{"formula": "PtCo4Ni3", "sg": "Pmm2", "case": "+2% (010) biaxial strain, out-of-plane dimension fixed", "xc": "HSE06", "remark": "doubtful: the cells may be in different spin or electronic states, so their differences needn't come from the stated change", "magnetization M [Bohr magnetons per atom]": 1.33}
{"formula": "ZrGeO4", "sg": "Cm", "xc": "DD-r2SCANH", "calculated E_g [eV]": 5.82}
{"formula": "LuNbS4", "sg": "C2/c", "xc": "HSE06", "calculated E_g (direct) [eV]": 1.147}
{"formula": "LiS", "sg": "P63/mmc", "xc": "MACE-MPA-0 (machine-learned potential)", "elastic tensor component C44 [GPa]": 11.40, "Poisson's ratio (Hill)": 0.286, "longitudinal wave velocity of the polycrystalline aggregate [km/s]": 5.335, "transverse wave speed c_T in a polycrystalline solid [km/s]": 2.923, "Debye temperature derived from elastic moduli [K]": 381.6}
{"formula": "CaSe2", "sg": "C2/c", "xc": "optB88-vdW", "volume per atom [A^3/atom]": 26.0}
{"formula": "La2TiGeO7", "sg": "Cmc2_1", "case": "[001], [100] shear strain component = +4.5%", "xc": "r²SCAN", "remark": "doubtful", "orientationally averaged effective hole mass (harmonic average) [m_0]": 3.099}
{"formula": "Ag2MoTe4", "sg": "I-42m", "xc": "rev-vdW-DF2", "lowest optical phonon frequency at Γ (imaginary shown as negative) [1/cm]": 38.47}
{"formula": "LiLu2NbO6", "sg": "P2_1/c", "xc": "PBEsol", "conduction-band effective mass [m_0]": 1.22}
{"formula": "RuIr3", "sg": "Pm-3m", "xc": "MS-B86bl", "electronic density of states near the Fermi level (within about 0.2 eV) [states/eV per atom]": 0.897}
{"formula": "C10H10FeN4O10", "sg": "P-1", "observed": "volume 10.39 Å³/atom (298 K, diffraction)", "xc": "LDA+U", "volume per atom [A^3/atom]": 8.7}
{"formula": "Sc2FeAl4Sn2", "sg": "I4/mmm", "xc": "LDA", "electronic density of states near the Fermi level (within about 0.2 eV) [states/eV per atom]": 0.337}
{"formula": "TiIn7", "sg": "Fm-3m", "xc": "HSE06", "remark": "doubtful", "VRH shear modulus G [GPa]": 5.23, "E_VRH [GPa]": 15.23, "elastic tensor component C44 [GPa]": 2.27, "Poisson's ratio (Hill)": 0.455, "longitudinal wave velocity of the polycrystalline aggregate [km/s]": 2.915, "transverse wave speed c_T in a polycrystalline solid [km/s]": 0.837}
{"formula": "Ba2InP2", "sg": "Cmc21", "case": "+1.5% biaxial strain in the (001) plane", "xc": "PBEsol", "volume per atom [A^3/atom]": 31.1}
{"formula": "Co8Ga", "sg": "I4/mmm", "xc": "HSE06", "electronic density of states near the Fermi level (within about 0.2 eV) [states/eV per atom]": 0.359, "near-E_F spin polarization [%]": -48.73, "highest spin magnetic moment among all atomic sites [μ_B]": 1.830}
{"formula": "Ag2SnGeSi2P6", "sg": "P1", "case": "ordered, space group P1, 57% unlike pairs", "xc": "LDA", "remark": "doubtful: it includes the strain energy of another functional's geometry", "ΔH_f [eV per atom]": -0.04}
{"formula": "Pd4GeSi", "sg": "P4/mmm", "xc": "r²SCAN", "ΔH_f [eV per atom]": -0.54}